{"formula": "B2 VFe", "xc": "revPBE", "net magnetic moment [μB per atom]": 0.40, "observed": "saturation moment per atom 0.49 μB (CuZn type, 0 K, ordered state)"}
{"formula": "hexagonal NbWS₄", "sg": "P-6m2, hexagonal", "xc": "optB86b-vdW", "formation energy [eV per atom]": -1.07}
{"formula": "monoclinic CdHg₂Se₃", "sg": "C2, monoclinic", "xc": "PBEsol", "remark": "doubtful", "lattice constant b [Å]": 4.315}
{"formula": "hexagonal ZrN (zirconium mononitride)", "sg": "P6₃/mmc, hexagonal", "case": "+0.5% strain applied along the [0001] axis", "xc": "LDA", "remark": "doubtful", "mean Fermi velocity [10⁵ m/s]": 4.740}
{"formula": "cubic Ti₅W₃", "sg": "Im-3m, cubic", "xc": "PET-OMat-S (machine-learned potential)", "volume [Å³ per atom]": 16.3}
{"formula": "SnBiSbTe₄", "case": "2D sheet, biaxially strained in plane by -1.5%", "xc": "PBE", "electron affinity [eV]": 4.18}
{"formula": "tetragonal CuAl₃", "sg": "I4/mmm, tetragonal", "case": "constrained to the AgAl₃ lattice", "xc": "r2SCAN", "density of states within about 0.2 eV of the Fermi level [states/eV per atom]": 0.332, "mean Fermi velocity [10⁵ m/s]": 13.46}
{"formula": "orthorhombic PbTiO₃ (lead titanium oxide)", "sg": "Amm2, orthorhombic", "xc": "SevenNet-0 (machine-learned potential)", "lowest optical phonon at the zone centre (negative if imaginary) [cm⁻¹]": 53.51}
{"formula": "Ti₂Sn₂ReSe₁₀", "case": "2D sheet", "xc": "revPBE", "net magnetic moment [μB per atom]": 0.00}
{"formula": "cubic TiAg", "sg": "Pm-3m, cubic", "case": "constrained to the LuAg lattice", "xc": "WC", "density of states within about 0.2 eV of the Fermi level [states/eV per atom]": 1.213, "mean Fermi velocity [10⁵ m/s]": 2.682, "spin polarisation near the Fermi level [%]": 27.81, "shear modulus (Hill average) [GPa]": 9.76, "Young's modulus (Hill average) [GPa]": 26.03, "elastic constant C11 [GPa]": 26.45}
{"formula": "monoclinic W₄Mo₃", "sg": "C2/m, monoclinic", "case": "+1.5% strain applied along the [001] axis", "xc": "PET-OMat-S (machine-learned potential)", "volume [Å³ per atom]": 16.1}
{"formula": "rhombohedral LuGaO₃", "sg": "R3c, rhombohedral", "xc": "LDA", "bulk modulus [GPa]": 170}
{"formula": "tetragonal GaSc₃N₄", "sg": "I4/mmm, tetragonal", "xc": "PBE", "volume [Å³ per atom]": 11.2}
{"formula": "ideal β-cristobalite germanium oxide", "xc": "WC", "remark": "doubtful", "hole mass (harmonic mean over directions) [m_e]": 1.919}
{"formula": "tetragonal AuBr (gold monobromide)", "sg": "P4₂/ncm, tetragonal", "case": "-1.5% strain applied along the [100] axis", "xc": "PBE+D3(BJ)", "lattice constant c [Å]": 12.40, "density [g/cm³]": 8.439, "mean distance to the nearest neighbour [Å]": 2.487, "shortest distance from Br to its first shell of neighbours [Å]": 2.487, "longest distance from Br to its first shell of neighbours [Å]": 2.487, "mean transverse strain [%]": 0.626, "observed": "unstrained AuBr (P42/ncm): a = 4.296, c = 12.146 Å (diffraction); unstrained AuBr (tetragonal): density 8.2 g/cm³ (298 K)"}
{"formula": "MgCd2ZnS4", "sg": "Pm", "case": "-1.2% biaxial strain in the (001) plane", "xc": "PBEsol", "lowest optical phonon at the zone centre (negative if imaginary) [cm⁻¹]": 38.99, "mean electronic relative permittivity": 5.567, "long-wavelength refractive index (mean over directions)": 2.359}
{"formula": "NaI", "sg": "Fm-3m", "xc": "r2SCAN+D3(BJ)-ATM", "remark": "without LO-TO splitting", "highest zone-center phonon frequency [cm⁻¹]": 125, "observed": "NaI (Fm-3m): highest zone-centre phonon 115 cm⁻¹ (film, far-infrared transmission)"}
{"formula": "monoclinic WMo", "sg": "P2₁/m, monoclinic", "xc": "PET-OMat-S (machine-learned potential)", "volume [Å³ per atom]": 16.0}
{"formula": "orthorhombic SnHfSi₂O₈", "sg": "Imm2, orthorhombic", "case": "at 5 GPa", "xc": "r2SCAN", "hole mass (harmonic mean over directions) [m_e]": 1.554}
{"formula": "Nb4AsP3", "sg": "Cc", "case": "Cc order with 38% unlike pairs", "xc": "PBE", "density [g/cm³]": 6.817, "mean distance to the nearest neighbour [Å]": 2.542, "lattice constant a [Å]": 9.560, "lattice constant b [Å]": 9.560, "lattice constant c [Å]": 6.227, "β of the conventional cell [°]": 112.5}
{"formula": "CaMg2Bi2", "sg": "P-3m1", "xc": "PBE", "volume [Å³ per atom]": 30.7, "observed": "volume 29.57 Å³/atom (173 K, diffraction)"}
{"formula": "rhombohedral MgZn₄Se₅", "sg": "R3m, rhombohedral", "xc": "SevenNet-l3i5 (machine-learned potential)", "lowest optical phonon at the zone centre (negative if imaginary) [cm⁻¹]": 29.95}
{"formula": "orthorhombic SiGeO₄", "sg": "Cmmm, orthorhombic", "xc": "LDA", "calculated smallest direct gap [eV]": 2.628}
{"formula": "rhombohedral aluminium carbide", "case": "biaxially strained by +2.4% in the (11-20) plane", "xc": "SevenNet-l3i5 (machine-learned potential)", "lowest optical phonon at the zone centre (negative if imaginary) [cm⁻¹]": 168.0}